Simulation summary

When CrTa$_7$ (space group Cmmm) is calculated with DFT-PBEsol (remark: without LO-TO splitting), the highest zone-center phonon is 210 cm⁻¹.

We ran DFT-PBEsol on Y$_3$SbBi$_2$ (space group P$\bar{3}$m1) (remark: without LO-TO splitting) and found that its highest zone-center phonon is 174 cm⁻¹.

We ran PET-OMAD-S (machine-learned potential) on SnCaO$_3$ (space group Cmcm) and found that its shear modulus (Hill average) is 71.92 GPa, its Young's modulus (Hill average) is 184.0 GPa, its highest zone-centre vibration of the computed cell is 655.7 cm⁻¹, its Poisson's ratio (Hill average) is 0.279, its longitudinal speed of sound in a polycrystal is 6.443 km/s and its transverse speed of sound in a polycrystal is 3.567 km/s. In the lab, SnCaO3 (Pnma) shows a shear modulus of 89.3 GPa (powder, ultrasonic interferometry). In the lab, SnCaO3 (orthorhombic, Pnma) shows a longitudinal speed of sound of 6.97 km/s (polycrystal). In the lab, SnCaO3 (perovskite structure, Pnma) shows a transverse speed of sound of 3.87 km/s (polycrystal).

When Al$_2$BP$_3$ (space group Imm2) is calculated with DFT (LDA), the volume is 16.9 Å³ per atom.

We ran PET-MAD-S 1.6 (machine-learned potential) on SnZnCu$_2$S$_3$Se (space group P1) (remark: without LO-TO splitting) and found that its highest zone-center phonon is 317 cm⁻¹.

We ran DFT-r2SCAN on NiIrSr$_2$O$_6$ (space group I4/m) and found that its volume is 12.1 Å³ per atom.

When GaCuPdBa (space group R3m) is calculated with DFT-r2SCAN, the volume is 23.3 Å³ per atom.

We ran PBEsol+DMFT on OsTiTe (space group F$\bar{4}$3m) and found that its largest lasting moment of a d shell in the paramagnet is 0.004 μB and its largest instantaneous moment of a d shell is 1.536 μB.

We ran MEAM (force field) on NiFe$_2$Mn (space group I4/mmm) (remark: without LO-TO splitting) and found that its highest zone-center phonon is 250 cm⁻¹.

When AlInSc$_2$N$_4$ (space group C2/m) ([100] axis strained uniaxially by -2.4%) is calculated with PET-MAD-S 1.6 (machine-learned potential), the lowest optical phonon at the zone centre (negative if imaginary) is 179.4 cm⁻¹.

We ran DFT-r2SCAN on wolframite-type NbScO$_4$ ([001] axis strained uniaxially by +1%) and found that its energy relative to the unstrained cell is 0.789 meV/atom and its uniaxial stress, positive in tension is 2.174 GPa.

We ran DFT (LDA) on Ag2ZrP2 (space group P-3m1) and found that its formation energy is -0.48 eV per atom.